First-principles data

AgSbP2Te6 (space group R-3), (0001) surface by r2SCAN+rVV10 → surface energy 0.15 J/m2
triclinic Fe3Al2Si3 (space group No. 2), compare: elements by LDA → volume in LDA 11.65 Å³ per atom, formation energy in LDA -0.571 eV per atom; vs observed: volume = 12.54 Å³/atom (293 K, diffraction)
K3Mg2F7 (space group I4/mmm) by r2SCAN+rVV10 → net moment 0.00 μB/atom
tetragonal Li3La4Bi8 (space group No. 115), H interstitial by r2SCAN+rVV10 → binding energy of one added H atom -0.08 eV, volume that one added H atom takes up 6.2 Å³, change of the cell's net moment with one H atom added 0.00 μB
tetragonal CuHg2AlS4 (space group No. 121) by HSE06 → volume 22.1 Å³/atom
orthorhombic Y2Pt4Ga3 (space group No. 64) by r²SCAN → bulk modulus 147 GPa
triclinic Li6Nb2O7 (space group No. 2) by r²SCAN → volume 9.8 Å³/atom
DyCr6Ge6 (space group Amm2) by r²SCAN → density 7.37 g/cm³, energy above competing phases -26 meV/atom, states at Fermi level 0.32 per eV per atom
orthorhombic NaTaO3 (space group No. 62) by HSE06 → calculated band gap 4.21 eV; vs observed: band gap = 3.91 eV
Pb3(PO4)2 (space group C2/c) by HSE06 → calculated band gap 4.91 eV
monoclinic Rb3Bi2I6Br3 (space group No. 14) by HSE06 → calculated least direct gap 3.07 eV
hexagonal Ba3ZnAl4 (space group No. 186) by r²SCAN → bulk modulus 34 GPa
cubic Y3BCl3(100) surface (space group No. 214) by r²SCAN → surface energy 0.67 J/m2
Ti2CoNi (space group P4/mmm) by r²SCAN → volume 13.3 Å³/atom
cubic Li2InBi(331) surface (space group No. 225) by r2SCAN+rVV10 (remark: perhaps lowered by a distortion) → surface energy 0.52 J/m2
monoclinic Hg24Zn7MoSe32 (space group No. 5) by r2SCAN+rVV10 → volume 27.4 Å³/atom